[r2SCAN+rVV10] Y3InSe6 [Cmc21]: shear modulus = 27.7 GPa, Young's modulus = 71.7 GPa, Poisson ratio = 0.30, density = 5.35 g/cm³, hydrostatic bulk modulus = 58.0 GPa, universal anisotropy index = 0.53
[r2SCAN meta-GGA] Mg2PdAl6 [P-3m1]: shear modulus = 21.2 GPa, Young's modulus = 58.7 GPa, Poisson ratio = 0.38, density = 3.28 g/cm³, hydrostatic bulk modulus = 82.1 GPa, universal anisotropy index = 3.6
[r2SCAN meta-GGA] Zr3Ti2Au3 [P63/mcm]: shear modulus = 48.7 GPa, Young's modulus = 131 GPa, Poisson ratio = 0.34, density = 10.3 g/cm³, hydrostatic bulk modulus = 138 GPa, universal anisotropy index = 0.09
[r2SCAN meta-GGA] D-type Er2S3: shear modulus = 36.3 GPa, Young's modulus = 93.7 GPa, Poisson ratio = 0.29, density = 6.20 g/cm³, hydrostatic bulk modulus = 75.0 GPa, universal anisotropy index = 0.23 [experiment: density = 6.05 g/cm³]
[r2SCAN meta-GGA] tetragonal Sr2PdZn3Ga4 [P-4m2]: shear modulus = 28.2 GPa, Young's modulus = 73.6 GPa, Poisson ratio = 0.31, density = 6.23 g/cm³, hydrostatic bulk modulus = 62.7 GPa, universal anisotropy index = 0.53
[r2SCAN meta-GGA] hexagonal La2PtSi3 [P6/mmm]: shear modulus = 66.6 GPa, Young's modulus = 164 GPa, Poisson ratio = 0.23, density = 7.01 g/cm³, hydrostatic bulk modulus = 100 GPa, universal anisotropy index = 0.19
[r2SCAN meta-GGA] Y2Si2O7 [P21/m]: shear modulus = 64.3 GPa, Young's modulus = 165 GPa, Poisson ratio = 0.28, density = 4.00 g/cm³, hydrostatic bulk modulus = 126 GPa, universal anisotropy index = 0.87 [experiment: Y2Si2O7 (C2/m): shear modulus = 65 GPa, Poisson's ratio = 0.32; Y2Si2O7 (beta (type C), C2/m): Young's modulus = 188 GPa (ceramic, 300 K, nanoindentation); Y2Si2O7 (keiviite, monoclinic, thortveitite group, C2/m): density = 4.05 g/cm³; Y2Si2O7 (γ, P21/c): bulk modulus = 112 GPa (ceramic)]
[r2SCAN+rVV10] paraelectric SbSI: shear modulus = 12.2 GPa, Young's modulus = 30.8 GPa, Poisson ratio = 0.26, density = 5.17 g/cm³, hydrostatic bulk modulus = 20.2 GPa, universal anisotropy index = 1.5 [experiment: density = 5.33 g/cm³ (308 K, X-ray)]